1. bcc nickel: WC electronic DOS in a window of about ±0.4 eV centered on the Fermi energy 1.999 states/eV per atom, degree of spin polarisation around EF -43.81 %, largest single-site spin moment (m_max) 0.512 μB; vs experiment: Ni (Fm-3m): ordered moment 0.62 μB (for Ni, neutron scattering)
2. YB2C2 (P4/mbm), Sc_Y defect, 1 in every 8 substituted: LDA+SOC electronic DOS in a window of about ±0.4 eV centered on the Fermi energy 0.167 states/eV per atom
3. Re18SeN5 (P2), middle pair: PBEsol electronic DOS in a window of about ±0.4 eV centered on the Fermi energy 0.439 states/eV per atom
4. HfSiTe (hafnium silicon telluride), 2D sheet, +0.5% in-plane biaxial strain: PBEsol (remark: doubtful) electronic DOS in a window of about ±0.4 eV centered on the Fermi energy 0.273 states/eV per atom